formula; symmetry; system; method; remark; result; observed
InGa2AlP4; P-42m; +1% biaxial strain in the (001) plane; DFT (r2SCAN); -; "cell length a 5.617 Å; c lattice constant 5.529 Å; calculated density 3.857 g/cm^3; nearest-neighbor distance averaged over all atoms 2.403 Å; min. In–1NN distance 2.519 Å; first-shell In bond distance (max.) 2.519 Å"; -
GeO4Ti; I-4m2, #119; -2% biaxial strain in the (001) plane; hybrid DFT (HSE06); -; "calculated smallest direct gap 4.407 eV; E(ε) − E(0) 9.019 meV/atom; average in-plane stress (tensile positive) -6.691 GPa"; -
BiInO6SbY; R3, #146; at 2 GPa; GW (G₀W₀@HSE06); -; calculated band gap 4.4 eV; -
beryllium magnesium oxide (BeMg2O3); Imm2, #44; -; DFT-PBEsol; -; static relative permittivity 8; -
Ge4SSe4Sn; R3m, #160; +1.5% uniaxial strain along [1-100]; PET-MAD-S 1.6 (machine-learned potential); -; volume per atom 24 Å3/atom; -
Ge2N2O; Imm2, #44; -0.8% biaxial strain in the (001) plane; HLE17; -; calculated smallest direct gap 3.609 eV; -
Hg3NI3; Pm; -; DFT (r2SCAN); -; formation energy from the elements 0.0 eV atom⁻¹; -
ordered Cd0.25Zn0.75Te; R3m, #160; +4.5% uniaxial strain along [11-20]; PBE0; -; calculated smallest direct gap 2.399 eV; -
lithium phosphate (Li3PO4); I-42m, #121; -; GAM; without LO-TO splitting; highest-frequency Γ mode without LO–TO splitting 984 cm-1; Li3PO4 (Pnma): highest zone-centre phonon 1153 cm⁻¹ (powder, infrared absorption)
TaVCSe2; P3m1; -; rVV10; without LO-TO splitting; highest-frequency Γ mode without LO–TO splitting 560 cm-1; -
Be2Cd2S3Se; Pmm2, #25; -; DD-PBE0; -; calculated band gap 3.0 eV; -
Zn3PdAg; C2/c; on the lattice of Ni3PdAg; DFT (r2SCAN); -; electronic DOS in a window of about ±0.2 eV centered on the Fermi energy 0.259 states/eV per atom; -
ordered Si0.125Ge0.875; R3, #146; -; DFT (r2SCAN); -; volume per atom 21 Å3/atom; -
zirconium tantalum carbide (ZrTa5C6); P-3m1, #164; -; hybrid DFT (HSE06); doubtful: it includes the strain energy of another functional's geometry; formation energy from the elements -0.8 eV atom⁻¹; -
cadmium mercury telluride (CdHg5Te6); P3m1, #156; +1.6% uniaxial strain along [0001]; BEEF-vdW; -; lowest optical-branch frequency at the BZ center (negative for an imaginary mode) 13.60 cm-1; -
intermetallic HfTaPt10; C2/m, #12; -1% biaxial strain in the (001) plane; CHGNet 0.3.0 (machine-learned potential); -; "E(ε) − E(0) 1.012 meV/atom; average in-plane stress (tensile positive) -0.988 GPa"; -